Simulation summary

Ag2CuSn [P3m1] / MACE-MPA-0 (machine-learned potential) / volume: 18.8 Å³/atom
SnPbSe2 [P4/mmm] / DFT-LDA / volume: 26.4 Å³/atom
zincblende magnesium selenide / rSCAN / volume: 26.1 Å³/atom
BaS3Ta [P6_3/mmc, No. 194] / DFT-LDA / volume: 21.7 Å³/atom; vs expt.: volume 23.31 Å³/atom (diffraction)